Formula  Space group  System  Method  Remark  Result  experiment
trirutile LiFe2F6  P4_2nm, no. 102  element: Fe  r2SCAN+U+V (U and V by linear response)  -  maximum atomic moment m_max within r²SCAN+U+V 4.10 Bohr magnetons  -
tetragonal Li2 Mn1 O2  P4_2/nmc, no. 137  double counting: following, kelvin: 600  PBEsol+DMFT at 600 K  -  percentage of magnetic-ion-derived states at the poorer edge of the DMFT gap Eg, reported as 0 if Eg is zero or set by a wide band 0.0 %  -
CsPb6  Fm-3  -  r2SCAN  -  heat of formation -0.11 eV per atom  -
monoclinic Hf2 In5 Ni9 Ti3  C2, no. 5  -  r2SCAN  -  heat of formation -0.37 eV per atom  -
tetragonal magnesium manganite  I4_1/amd, no. 141  -  HSE06  -  theoretical Eg (direct) 3.33 eV  -
NaMnO2  R-3  -  r2SCAN+U  -  theoretical Eg (direct) 2.14 eV  -
triclinic Co1 La1 O4 Sr1  P-1, no. 2  -  r2SCAN+U  -  magnetization M 0.00 μ_B/atom  -
cubic C1 Cr3 Sn1  Pm-3m, no. 221  -  r2SCAN  -  V/N 13.6 Å³/atom  -
rhombohedral Au1 Li5 Sb2  R-3m, no. 166  -  r2SCAN+rVV10  -  V/N 20.2 Å³/atom  -
rhombohedral Mo6 Pa1 S8  R-3, no. 148  -  r2SCAN  the magnetic order is undecided  largest local moment 0.92 Bohr magnetons; μ_0M_s 0.04 T; magnetic energy difference ΔE = E_other − EFM (lowest-energy other order) 2 meV per magnetic atom  -
rhombohedral Al3 C2 N3  R3m, no. 160  -  PBE  -  magnetization M 0.00 μ_B/atom  -
TiVNiBe  F-43m  -  r2SCAN  -  ρ_calc 5.61 g/cm³; cohesive energy (E_coh) 4.67 eV per atom; Fermi-level density of states 0.04 per eV per atom  -
monoclinic Fe1 La2 Ni1 O6  P2_1/c, no. 14  -  r2SCAN+U  -  V/N 11.8 Å³/atom  -
LaIrGe  I41md  -  PBE  -  theoretical E_gap 0.00 eV  band gap = 0 eV (tI12 (LaPtSi), a metal, no gap)
Cs3CoBr5  I4/mcm  -  r2SCAN+U+rVV10  -  ρ_calc 4.19 g/cm³; energy relative to competing phases -2 meV/atom  -
hexagonal lead fluoride  P-62c, no. 190  -  HSE06  -  theoretical Eg (direct) 5.06 eV  PbF2 (CaF2 type, Fm-3m): band gap = 5.0 eV (approximate)
Li2B4O7  Imm2  -  HSE06  -  theoretical E_gap 6.29 eV  Li2B4O7 (I41cd): optical gap = 7.3 eV (absorption edge)
Mg3Pt  P63/mmc  -  r2SCAN  -  bulk elastic modulus 77 GPa  -
tetragonal B1 Os1 Pa1 Ru2  P4/mmm, no. 123  -  r2SCAN  -  ρ_calc 14.36 g/cm³; energy relative to competing phases -2 meV/atom; cohesive energy (E_coh) 7.22 eV per atom; Fermi-level density of states 0.30 per eV per atom  -
tetragonal Dy1 Rb1 Se4  P4/nbm, no. 125  -  HSE06  4f levels left out  theoretical E_gap 1.25 eV  -
cubic sodium molybdate  -  -  PBE  -  magnetization M 0.00 μ_B/atom  -
tetragonal Ta2 W1  I4/mmm, no. 139  spin-restricted  r2SCAN  -  ρ_calc 17.49 g/cm³; Fermi-level density of states 0.883 per eV per atom  -
rhombohedral Ba3 In1 Rh5  R-3m, no. 166  -  r2SCAN  -  magnetization M 0.00 μ_B/atom  -
Na2Ta4W5H11  P2/m  -  r2SCAN  -  magnetization M 0.00 μ_B/atom  -
MnRuAs  P-62m  -  r2SCAN  -  ρ_calc 8.66 g/cm³; energy relative to competing phases -83 meV/atom; cohesive energy (E_coh) 4.52 eV per atom; Fermi-level density of states 0.20 per eV per atom  -
tetragonal Ba1 Cl1 O4 Re1  I-4, no. 82  -  r2SCAN  -  heat of formation -2.26 eV per atom  -
orthorhombic Ba1 Ge1 Hg1 Se4  Ama2, no. 40  -  r2SCAN+rVV10  -  bulk elastic modulus 33 GPa  -
2H-lead iodide  P-3m1, no. 164  -  r2SCAN+rVV10  -  magnetization M 0.00 μ_B/atom  -
cubic rubidium calcium bromide  -  -  r2SCAN+rVV10  -  ρ_calc 3.40 g/cm³; energy relative to competing phases 40 meV/atom; cohesive energy (E_coh) 3.68 eV per atom  -
trigonal Ag2 Cl6 Tc1  P-31m, no. 162  -  r2SCAN+rVV10  -  theoretical E_gap 1.34 eV  -
WC-type CrC  P-6m2  -  PBE  -  V/N 8.3 Å³/atom  -
CsYZnTe3  Cmcm  -  r2SCAN  -  V/N 36.9 Å³/atom  volume = 35.46 Å³/atom (153 K, diffraction)